| Crystal | Symmetry | Case | Method | Remark | Result | measured |
|---|---|---|---|---|---|---|
| CuAu-I-type MnIr | - | - | r2SCAN | - | volume 13.6 Å³ per atom | volume 13.53 Å³/atom (diffraction) |
| Ta-Nb compound TaNb₈ | I4/mmm | Va_Nb⁰ defect | r2SCAN | - | energy of a vacancy of the most electronegative element 2.96 eV; change of the net moment by a vacancy 0.00 μB | - |
| Al₄C₂SeS | Pc | - | r2SCAN | - | bulk modulus 114 GPa | - |
| RbCd(NO₃)Cl₂(112̄0) | P6₃/mmc | - | r2SCAN+rVV10 | - | semilocal ionisation energy 7.50 eV; semilocal electron affinity 3.56 eV | - |
| Ti-Ta-In compound Ti₂Ta₂In | R3̄m | - | r2SCAN | - | largest atomic moment 0.64 μB; magnetisation 0.00 T; size of the spin polarisation at Fermi level 0.00 %; lead of parallel spins over the best other order -10 meV per magnetic atom | - |
| BaMo₃Se₃ (barium molybdenum selenide) | P6₃/m | - | r2SCAN | - | bulk modulus 60 GPa | - |
| Hf2CuN | P63/mmc | (10-11) surface | r2SCAN | - | surface energy 1.67 J/m² | - |
| Al₂SiTe | I4̄2d | Va_Te⁰ defect, Te-rich growth conditions | r2SCAN+rVV10 | - | defect formation energy 3.94 eV | - |
| AlRuO₄ (aluminum ruthenium oxide) | P2₁/c | Cᵢ defect | r2SCAN | with the framework broken | binding energy of one added C atom 1.02 eV | - |
| Ca4AuZn3 | P4/mmm | - | r2SCAN | - | volume 24.1 Å³ per atom | - |
| ZrRhP (zirconium rhodium phosphide) | Pnma | - | r2SCAN+rVV10 | - | net moment 0.00 μB per atom | - |
| MoSi₁₅(CN₂)₈N₁₆ | P1 | - | r2SCAN | - | shear modulus 29 GPa; Young's modulus 78 GPa | - |
| Hg₄In₅Se (mercury indium selenide) | R3̄m | (113) surface plane | r2SCAN+rVV10 | - | surface energy 0.46 J/m² | - |
| Hf6CN5 | C2/m | dilute Ir solute | r2SCAN | - | heat of solution of Ir 2.50 eV; heat of solution of Ir at saturation 2.94 eV; change of volume by one atom of Ir 4.9 Å³ | - |
| MgGa₂SiN₄ | I4̄2m | - | optB86b-vdW | - | volume 11.1 Å³ per atom | - |
| Zr₃₂C₃₁S | Pm3̄m | without spin polarization | r2SCAN | - | volume 13.2 Å³ per atom | - |
| Zr₇O₈N₄ | P1 | - | HSE06 | - | theoretical least direct gap 4.20 eV | - |
| V₄GaC₂ (vanadium gallium carbide) | P6₃/mmc | - | r2SCAN | - | lowest optical vibration at Γ 54 cm⁻¹; highest vibration at Γ, without the longitudinal shift 692 cm⁻¹ | - |
| Y₁₆Zn₇SnS₃₂ (yttrium zinc tin sulfide) | P4̄3m | - | r2SCANh | - | net moment 0.00 μB per atom | - |
| KLi₂FeO₃ (potassium lithium iron oxide) | Cmcm | - | r2SCAN+U | - | density 3.09 g/cm³; energy above competing phases 66 meV/atom | - |
| Ti₄ZnN₂ (titanium zinc nitride) | P6₃/mmc | - | r2SCAN | the magnetic order is undecided | net moment 0.10 μB per atom | - |
| sinhalite (MgAlBO₄) | - | - | r2SCAN+rVV10 | - | net moment 0.00 μB per atom | - |
| α-LiGaO₂ | R3̄m | - | r2SCAN | - | binding energy of a hydrogen-like donor 34.8 meV; orbital radius of a hydrogen-like donor 13.4 Å; static permittivity that screens a point charge 15.3 | - |
| CoPt₁₅Se₁₆ (cobalt platinum selenide) | Fmmm | - | r2SCAN | the magnetic order is undecided | largest atomic moment 1.15 μB; magnetisation 0.02 T; lead of parallel spins over the best other order -1 meV per magnetic atom | - |